Simulation summary

monoclinic Ti₂CoCu (P2₁/m)
functional: PBEsol
electronic density of states near the Fermi level (within about 0.2 eV): 1.002 states/eV per atom

orthorhombic PtNiGeSi (Pmc2₁), (110) facet, 9.1 Å slab
functional: PBEsol
electronic density of states near the Fermi level (within about 0.2 eV): 0.373 states/eV per atom

rock-salt lutetium bismuthide (Fm3̄m), (001) facet, 18.4 Å slab
functional: r2SCAN
electronic density of states near the Fermi level (within about 0.2 eV): 0.082 states/eV per atom

tetragonal tungsten disilicide, (101) facet, 11.9 Å slab
functional: PBE
electronic density of states near the Fermi level (within about 0.2 eV): 0.418 states/eV per atom

monoclinic TiVSi₄ (P2/c), (001) facet, 11.5 Å slab
functional: PBE
electronic density of states near the Fermi level (within about 0.2 eV): 0.530 states/eV per atom

ZrSnSe4 (P2/m)
functional: vdW-DF-cx
electronic density of states near the Fermi level (within about 0.2 eV): 0.238 states/eV per atom

dhcp aluminum, (0001) facet, 4.6 Å slab
functional: rSCAN
electronic density of states near the Fermi level (within about 0.2 eV): 0.569 states/eV per atom

Ba3Al2Si2 (Immm), (010) surface, 7.7 Å film
functional: vdW-DF-cx
electronic density of states near the Fermi level (within about 0.2 eV): 0.594 states/eV per atom

WC-type tantalum nitride, (112̄0) facet, 10.2 Å slab
functional: PBEsol
electronic density of states near the Fermi level (within about 0.2 eV): 0.421 states/eV per atom

orthorhombic TiAl₂ (Cmmm), (100) facet, 7.8 Å slab
functional: PBEsol
electronic density of states near the Fermi level (within about 0.2 eV): 0.758 states/eV per atom

monoclinic Ni₂Al₅ (C2/m), (110) facet, 10.6 Å slab
functional: r2SCAN+rVV10
electronic density of states near the Fermi level (within about 0.2 eV): 0.421 states/eV per atom

L12 ZrIr3 (Pm-3m), (111) surface, 9.2 Å film
functional: PBE+SOC
electronic density of states near the Fermi level (within about 0.2 eV): 1.097 states/eV per atom

tetragonal ditantalum silicide (I4/mcm), (100) facet, 9.2 Å slab
functional: PBE
electronic density of states near the Fermi level (within about 0.2 eV): 0.869 states/eV per atom

fluorite-type Al2Cu (Fm-3m), (110) surface, 10.2 Å film
functional: PBE+D3
remark: doubtful
electronic density of states near the Fermi level (within about 0.2 eV): 0.316 states/eV per atom

Na₂Au₃, thin (100)-oriented layer, ~7 Å thick, outermost Au replaced by Ni
functional: PBE
remark: doubtful
electronic density of states near the Fermi level (within about 0.2 eV): 1.158 states/eV per atom

platinum, (001) facet, 4.0 Å slab
functional: PBE
electronic density of states near the Fermi level (within about 0.2 eV): 1.942 states/eV per atom

trigonal TaSi₃C₄ (P3m1)
functional: r2SCAN
electronic density of states near the Fermi level (within about 0.2 eV): 0.276 states/eV per atom

monoclinic Na₄PdPtAs₄ (C2/m), (100) facet, 20.4 Å slab
functional: PBE
electronic density of states near the Fermi level (within about 0.2 eV): 0.150 states/eV per atom

cubic cerium monotelluride (Fm3̄m)
functional: PBEsol
electronic density of states near the Fermi level (within about 0.2 eV): 3.831 states/eV per atom
Fermi velocity averaged over the Fermi surface: 1.000 10⁵ m/s
spin polarization around the Fermi energy: 73.97 %
largest on-site spin moment: 0.777 μB
experimental value: ordered moment = 0.3 μB (for Ce)

Co3Ge2 (P-6m2), (11-20) surface, 7.9 Å film
functional: r2SCAN
electronic density of states near the Fermi level (within about 0.2 eV): 0.721 states/eV per atom
spin polarization around the Fermi energy: -33.79 %
largest on-site spin moment: 1.710 μB

fluorite-type AuGa₂, (111) facet, 10.5 Å slab
functional: PBEsol+D3
electronic density of states near the Fermi level (within about 0.2 eV): 0.438 states/eV per atom

trigonal PdPtSbI (P3m1), (112̄0) facet, 6.3 Å slab
functional: r2SCAN+SOC
remark: doubtful
electronic density of states near the Fermi level (within about 0.2 eV): 0.222 states/eV per atom

NiPd, thin (110)-oriented layer, approximately 8 Å thick, {100} in cubic notation
functional: r2SCAN
electronic density of states near the Fermi level (within about 0.2 eV): 1.198 states/eV per atom
spin polarization around the Fermi energy: -74.57 %
largest on-site spin moment: 1.058 μB

HfNbC2 (P-6m2), (11-20) surface, 9.6 Å film
functional: PBE
electronic density of states near the Fermi level (within about 0.2 eV): 0.621 states/eV per atom